Within r2SCAN+U, double perovskite Ca2FeWO6 (space group P21/c) is found to have an E_form of -2.68 eV/atom. CdC2O4 (space group P21/c) was studied in HSE, where its E_form equals -1.22 eV/atom. GaIr3Se5 (space group Pmn21) was studied in r2SCAN+rVV10, where its energy relative to the most stable decomposition products equals 13 meV/atom. Cs2CdFeO4 (space group I-4) was studied in r2SCAN+U, where its mean atomic volume equals 19.3 Å^3/atom. SmPd6In (space group I4/mmm) was studied in GGA-PBEsol, where its D_calc equals 11.43 g cm⁻³ and its density of states at the Fermi energy equals 0.34 per eV per atom. Within r²SCAN, UAsS (space group I4/mmm) is found to have a D_calc of 8.91 g cm⁻³, an energy relative to the most stable decomposition products of 22 meV/atom, a cohesive energy per atom of 5.22 eV/atom and a density of states at the Fermi energy of 0.82 per eV per atom. Experimentally, UAsS (PbFCl type, P4/nmm) has a density of 9.326 g/cm³ (X-ray diffraction). NiMnO2(OH)2 (space group Fdd2) was studied in r²SCAN, where its mean atomic volume equals 7.5 Å^3/atom. Within GGA-PBE, NiFe2TiO6 (space group R3) is found to have a total magnetic moment per atom of 0.00 Bohr magnetons per atom. Ruddlesden-Popper Sr3Fe2O6 (space group I4/mmm) was studied in r²SCAN, where its largest atomic magnetic moment equals 3.57 Bohr magnetons, its μ_0M_s equals 0.00 T and its energetic preference for ferromagnetism over the lowest-lying alternative ordering equals -265 meV per magnetic atom. CsK4Cl5 (space group C2/m) was studied in r2SCAN+rVV10, where its mean atomic volume equals 35.3 Å^3/atom. Within the RPA on formation and cohesion (on PBEsol's orbitals), CdI2-type IrTe2 is found to have a RPA energy of formation ΔEf of -0.28 eV/atom. TiTaV2C4 (space group I4/mmm) was studied in r²SCAN, where its E_form equals -0.66 eV/atom. Within r2SCAN+rVV10, Cs2BaTe2 (space group Ibam) is found to have an E_form of -1.45 eV/atom. BaSrFe2O5 (space group C2) was studied in r2SCAN+rVV10, where its largest atomic magnetic moment equals 3.44 Bohr magnetons, its μ_0M_s equals 0.00 T and its energetic preference for ferromagnetism over the lowest-lying alternative ordering equals -328.1 meV per magnetic atom. AsI3 (space group R-3) was studied in r2SCAN+rVV10, where its D_calc equals 5.01 g cm⁻³, its energy relative to the most stable decomposition products equals -77 meV/atom and its cohesive energy per atom equals 2.05 eV/atom. Measurements on AsI3 (R-3) find a density of 4.73 g/cm³ (hexagonal, 298 K) and a cohesive energy of 1.76 eV per atom (heats of formation). Within r2SCAN+U+rVV10, MnWCl5 (space group C2221) is found to have an E_form of -1.23 eV/atom. Within r2SCAN+rVV10, Cs3SnF5 (space group Cmc21) is found to have an E_form of -2.82 eV/atom. Within r²SCAN, GdPtSi (space group I41md) is found to have an E_form of -1.23 eV/atom. K3NaFeCl6 (space group C2) was studied in r2SCAN+U+rVV10, where its E_form equals -1.79 eV/atom. Within HSEsol, Fr2TlLuCl6 (space group Fm-3m) is found to have an E_form of -2.07 eV/atom. Within r2SCAN+rVV10, perovskite-type RbNbO3 (space group Amm2) is found to have a D_calc of 5.55 g cm⁻³ and a cohesive energy per atom of 5.99 eV/atom. MnMo2O7 (space group R-3) was studied in PET-OMat, harmonic (on a structure that the potential relaxed and DFT didn't), where its lowest Γ-point optical phonon frequency from a machine-learned potential (negative if imaginary) equals 52 cm^-1, its highest Γ-point phonon frequency without LO-TO splitting (machine-learning potential) equals 896 cm^-1, its minimum phonon frequency over cell-doubling q-points with a machine-learned interatomic potential (negative values denote imaginary frequencies) equals 20 cm^-1, its largest imaginary phonon frequency from a machine-learning potential (given as negative, 0 if none) equals 0 cm^-1, its upper limit of the phonon spectrum predicted by an ML potential equals 929 cm^-1 and its mean phonon frequency ⟨ω⟩ (MLIP) equals 346 cm^-1. Within HSE, Li2CrN2 (space group Ibam) is found to have a theoretical band-gap energy of 1.69 eV. FeTa2Se6 (space group Cmcm) was studied in r2SCAN+rVV10, where its E_form equals -0.72 eV/atom. RbYW2O8 (space group P-3m1) was studied in HSE, where its mean atomic volume equals 20.6 Å^3/atom. CrN (space group I4/mmm) was studied in r²SCAN, where its D_calc equals 4.22 g cm⁻³, its energy relative to the most stable decomposition products equals 322 meV/atom, its cohesive energy per atom equals 4.68 eV/atom and its density of states at the Fermi energy equals 0.23 per eV per atom. In the lab, CrN (NaCl type, Fm-3m) shows a cohesive energy of 5.14 eV per atom. In the lab, CrN (cubic, Fm-3m) shows a density of 6.14 g/cm³ (theoretical density). Within r²SCAN, BBi3N (space group P2) (no spin) is found to have an E_form of -0.52 eV/atom. Sr9FeO10 (space group R-3m) was studied in r2SCAN+U (remark: the magnetic order is undecided), where its largest atomic magnetic moment equals 3.61 Bohr magnetons, its μ_0M_s equals 0.14 T and its energetic preference for ferromagnetism over the lowest-lying alternative ordering equals 0.0 meV per magnetic atom. Within r2SCAN+rVV10, GeI3Cl (space group R3m) is found to have an E_form of -0.47 eV/atom. Within r²SCAN, monoclinic V2O3 is found to have a mean atomic volume of 9.9 Å^3/atom. As measured, it has a volume of 10.01 Å³/atom (diffraction). Within r²SCAN, Ba2Bi2Nb3O12 (space group I4/mmm) is found to have a theoretical band-gap energy of 0.00 eV. Within r2SCAN+U+rVV10, LiNbO3-type FeScO3 is found to have a largest atomic magnetic moment of 3.90 Bohr magnetons, a μ_0M_s of 0.00 T and an energetic preference for ferromagnetism over the lowest-lying alternative ordering of -169 meV per magnetic atom. Experimentally, FeScO3 (R3c) has an ordered moment of 3.71 μB (for Fe, 5 K, neutron powder diffraction).